* Ga2SSe [P3m1], 2D form, 1 layer: HSE06 hybrid DFT calculated Eg 3.17 eV
* tetragonal tungsten disilicide (100), 9.7 Å film: WC calculated Eg 0.00 eV [experiment: WSi2 (hexagonal, P6222): band gap = 0.4 eV (film, resistivity vs temperature)]
* cubic aluminum arsenide (110), 10.0 Å film: r2SCAN meta-GGA calculated Eg 1.07 eV [experiment: bulk AlAs (F-43m): band gap = 2.16 eV]
* rock-salt lead sulfide (001), 8.9 Å film: LAK calculated Eg 1.50 eV [experiment: bulk PbS (Fm-3m): band gap = 0.41 eV (bulk)]
* Hf2TiC3 [Immm], (010) surface, 6.8 Å film: DFT (PBEsol) calculated Eg 0.00 eV
* Bi3SbTe6 [Cm], 2D form, 2 layers: r2SCAN+rVV10 calculated Eg 0.68 eV
* Al2As5Ga2In [R3m]: DFT (PBE) (remark: doubtful: the gap is so narrow that the bands may be crossed or inverted) calculated Eg 0.14 eV
* O4SiSn (100) [P-42_1m], 4.5 Å film: HSE06@PBE calculated Eg 4.48 eV
* B2 iron rhodium (110), 12.6 Å film: r2SCAN meta-GGA calculated Eg 0.00 eV
* Li12Cl9IBr2 [C2/m]: PBE+D3(BJ) calculated Eg 4.64 eV
* wakefieldite (yttrium orthovanadate), (100) facet, 7.1 Å film: optB86b-vdW calculated Eg 3.09 eV [experiment: bulk YVO4 (I41/amd): band gap = 3.5 eV (host of activated phosphor)]
* LiZr (100) [P4/nmm], 7.5 Å film: DFT (PBEsol) calculated Eg 0.00 eV